crystal	symmetry	case	functional	remark	result	measured
CsNaHI	P4mm, No. 99	-	GGA-PBE	-	density ρ 3.089 g/cm³; average nearest-neighbour interatomic distance 2.717 Å; unit-cell edge length a 4.428 Å; c-axis lattice parameter 7.780 Å; avg. NN distance at the Cs site (4 neighbors) 3.225 Å	-
FeCoSi4	R-3m	-	GGA-PBE	-	electronic density of states near the Fermi level (within about 0.4 eV) 0.575 states/eV per atom	-
IrO2	P42/mnm, No. 136	-	HSEsol	-	calculated VBM–CBM gap 0.00 eV	band gap 0 eV (rutile, metallic, no gap)
LaLuY2O6	Pm	-2% uniaxial strain along [010]	r²SCAN	-	volume 14.1 Å³ per atom	-
CuAu-I ordered In0.5Ga0.5As	P-4m2, No. 115	+2% uniaxial strain along [110]	GGA-PBEsol	-	energy relative to the unstrained structure 1.785 meV/atom; stress along the uniaxial loading direction (positive for tension) 1.189 GPa	-
ordered Fe2Sb0.5As0.5	P4mm, No. 99	-3.6% biaxial strain in the (110) plane, other dimensions held	PET-OMat-S (machine-learned potential)	-	energy relative to the unstrained structure 38.49 meV/atom; average in-plane normal stress (+ tensile, − compressive) -12.21 GPa	-
InAlO3	P63/mmc, No. 194	-0.5% uniaxial strain along [0001]	GGA-PBEsol	-	volume 10.9 Å³ per atom	-
Cs2PtI6	Fm-3m	+0.8% biaxial strain in the (111) plane	r²SCAN+rVV10	doubtful	harmonic average of the effective mass of holes over crystal directions 0.820 m_0	-
Cr2MoN3	P-62c	-	BLYP	-	electronic density of states near the Fermi level (within about 0.4 eV) 0.717 states/eV per atom; spin polarization ratio near the Fermi energy 14.26 %; highest spin moment of any atom 0.829 Bohr magnetons	-
MgCdZnO3	P3m1, No. 156	-	MACE-MPA-0 (machine-learned potential)	-	ΔHf -1.78 eV atom⁻¹	-
cubic GaAs	-	-	revPBE+D3(BJ)	-	Voigt–Reuss–Hill shear modulus 42.73 GPa; Hill-averaged Young's modulus 106.7 GPa; stiffness matrix element C11 109.1 GPa; stiffness matrix element C12 51.31 GPa; stiffness matrix element C44 55.57 GPa	shear modulus 46.6 GPa, Young's modulus 119 GPa (single crystal), C11 118.77 GPa (β-ZnS type, single crystal, 298 K), C12 53.8 GPa (cubic, single crystal), C44 59.5 GPa (cubic)
CoAg	R-3m	-	WC	-	calculated VBM–CBM gap 0.00 eV	-
AlBP2	P3m1, No. 156	-	rev-vdW-DF2	-	electronic density of states near the Fermi level (within about 0.2 eV) 0.290 states/eV per atom	-
GaBP2	Ima2, No. 46	-	GGA-PBEsol	-	volume 15.6 Å³ per atom	-
MnCd	Pm-3m	-	GGA-PBE	-	ΔHf 0.28 eV atom⁻¹	-
Mo2IrCo	P3m1, No. 156	-	r²SCAN	-	ΔHf 0.13 eV atom⁻¹	-
InGaAsSb	Pmm2, No. 25	-0.75% biaxial strain in the (001) plane	GGA-PBE	-	calculated VBM–CBM gap 0.00 eV	-
ordered Ga0.5Al0.5As	Cm, No. 8	+1.5% uniaxial strain along [100]	GFN1-xTB (tight binding)	-	energy relative to the unstrained structure 1.454 meV/atom; stress along the uniaxial loading direction (positive for tension) 1.368 GPa	-
MgCdZn2O4	R3m, No. 160	-	PBE+D3(BJ)	-	electron effective mass 0.17 m_0	-
Fe2CoNiB4	Pm, No. 6	+5.4% shear strain between [001] and [010]	GGA-PBEsol	-	calculated VBM–CBM gap 0.00 eV	-
BiSbSe3	-	ultrathin sheet, +2% uniaxial strain along a shortest lattice vector	DFT-LDA	doubtful	electron affinity (EA) 5.39 eV	-
LiSbS2	C2/c	-	r²SCAN+D3(BJ)	-	volume 20.5 Å³ per atom	-
BaPb2S3	P-3m1	-	RPBE	-	calculated VBM–CBM gap 1.18 eV	-
TiCoSi	P-62m, No. 189	-	rSCAN	-	electronic density of states near the Fermi level (within about 0.2 eV) 0.648 states/eV per atom	-
ordered Hf0.75Zr0.25O2	Pmm2, No. 25	-	MACE-MPA-0 (machine-learned potential)	-	volume 11.4 Å³ per atom	-
SiO2	P1	+1% biaxial strain in the (001) plane, other dimensions held	GGA-PBEsol	-	energy relative to the unstrained structure 1.148 meV/atom; average in-plane normal stress (+ tensile, − compressive) 1.293 GPa	-
B3 AlSb	-	-	rSCAN	-	Voigt–Reuss–Hill shear modulus 32.88 GPa; Hill-averaged Young's modulus 82.45 GPa; stiffness matrix element C11 86.54 GPa; stiffness matrix element C12 40.41 GPa; stiffness matrix element C44 41.70 GPa	shear modulus 31.9 GPa, Young's modulus 83 GPa (polycrystal, 298 K), C11 89.4 GPa (300 K), C12 43.41 GPa (zinc blende, 300 K), C44 41.55 GPa (sphalerite, 300 K, ultrasonic wave propagation)
ordered Ga0.5Al0.5N	P3m1, No. 156	+1.6% biaxial strain in the (0001) plane, other dimensions held	r²SCAN	-	average nearest-neighbour interatomic distance 1.927 Å; shortest Al–neighbor distance in the first coordination shell 1.903 Å; distance from Al to its farthest first-shell neighbor 1.933 Å	-
A-type Y2O3	P-3m1, No. 164	-	DFT-LDA	-	mean high-frequency relative permittivity 4.464	Y2O3 (Ia-3): electronic permittivity 3.64
Zr4VC5	R-3m	+1.5% biaxial strain in the (0001) plane	GGA-PBEsol	-	perpendicular strain ε⊥ along the (0001) normal -0.922 %	-
CdI2-type SnSe2	-	-1% biaxial strain in the (0001) plane	PET-OMat-S+D3(BJ) (machine-learned potential)	-	energy relative to the unstrained structure 2.244 meV/atom; average in-plane normal stress (+ tensile, − compressive) -1.460 GPa	-
Nb3N5	Cmcm, No. 63	-	GGA-PBE	-	electron effective mass 0.39 m_0	-